Computed values

Ag8Hg3Sn4WSe16 (P1) by HSE06 => calculated bandgap energy 0.8 eV
SrHf4N6 (Cmcm) by r²SCANh => calculated bandgap energy 1.5 eV
Cd2Si2As3P (C2) by HSE06 => calculated bandgap energy 1.7 eV
RuIn7Ga8Sb16 (I-42m) by HSE06 => calculated bandgap energy 0.1 eV
elpasolite-type (NH4)2NaAlF6 by HSE06 => calculated bandgap energy 9.1 eV
Zn2InPN4 (Pmn21) by HSE06 with spin-orbit coupling => calculated bandgap energy 2.9 eV
SrMg2N2 (P-3m1) by HSE06 => calculated bandgap energy 2.9 eV
defect chalcopyrite CdAl2Se4 (I-4) by HSE06 => calculated bandgap energy 3.1 eV; vs measured: band gap 3.08 eV (13 K, optical energy gap)
MgRu2O6 (P-31m) by HSE06 => calculated bandgap energy 2.0 eV
SnO2 (Pbcn) by HSE06 => calculated bandgap energy 3.0 eV; vs measured: SnO2 (rutile, P42/mnm): band gap 3.7 eV (0 K)
LiZrPd6 (P4/mmm) by r2SCAN => calculated bandgap energy 0.0 eV
Ca2VO4Br (Pbcm) by DD-r²SCANH with spin-orbit coupling => calculated bandgap energy 5.3 eV